DFT results

Calculations on MnCo [Pm-3m] with optB86b-vdW yield an average volume per atom of 11.3 A^3/atom.

With rev-vdW-DF2, we obtain for B2NP [Pmm2] an average volume per atom of 12.5 A^3/atom.

With DFT-PBE, we obtain for Ti2PtNiSi4 [Pm, No. 6] ((001) in-plane biaxial strain of -1.6%) an average volume per atom of 14.7 A^3/atom.

With PET-MAD-S 1.6 (machine-learned potential), we obtain for InGa5Al2As8 [Cm, No. 8] an average volume per atom of 23.5 A^3/atom.

Calculations on HfTaC2 [P2/m, No. 10] with DFT (LDA) yield an average volume per atom of 11.3 A^3/atom.

With DFT (LDA), we obtain for Zn4Ta2O9 [P-3c1] (-1.5% biaxial strain in the (0001) plane) an average volume per atom of 10.4 A^3/atom.

Calculations on Fe2Ni3 [R-3m] (-0.75% biaxial strain in the (0001) plane) with MACE-MPA-0 (machine-learned potential) yield an average volume per atom of 11.3 A^3/atom.

With PET-OMat-S+D3(BJ) (machine-learned potential), we obtain for YScGaN3 [P3m1, No. 156] ((0001) in-plane biaxial strain of +0.75%) an average volume per atom of 11.8 A^3/atom.

With BKS (force field), we obtain for low cristobalite (SiO2) (uniaxial strain ε = +2% along [110]) an average volume per atom of 13.4 A^3/atom. Experiment gives unstrained SiO2 (P41212) a volume of 14.27 Å³/atom (diffraction).

Calculations on cubic CsPbCl3 [Pm-3m] (+0.8% biaxial strain in the (001) plane) with SevenNet-0 (machine-learned potential) yield an average volume per atom of 38.3 A^3/atom. As measured, unstrained CsPbCl3 (Pm-3m) has a volume of 35.22 Å³/atom (diffraction).

With SevenNet-0 (machine-learned potential), we obtain for YMnAs2 [P4/nmm, No. 129] an average volume per atom of 19.0 A^3/atom.

Calculations on HfNb2TiC4 [C2/m, No. 12] with MACE-MPA-0 (machine-learned potential) yield an average volume per atom of 11.4 A^3/atom.

Calculations on PbBr2 [P63mc] with rVV10 yield an average volume per atom of 35.5 A^3/atom. As measured, PbBr2 (Pnma) has a volume of 30.32 Å³/atom (diffraction).

With DFT (LDA), we obtain for Fe3CoB2 [Fmm2] (+1.6% biaxial strain in the (010) plane) an average volume per atom of 8.4 A^3/atom.

With DFT-PBE, we obtain for face-centered cubic Mo an average volume per atom of 16.1 A^3/atom. As measured, Mo (Im-3m) has a volume of 15.58 Å³/atom (diffraction).

With r2SCAN+rVV10, we obtain for W2Ni [Fm-3m, No. 225] an average volume per atom of 15.7 A^3/atom.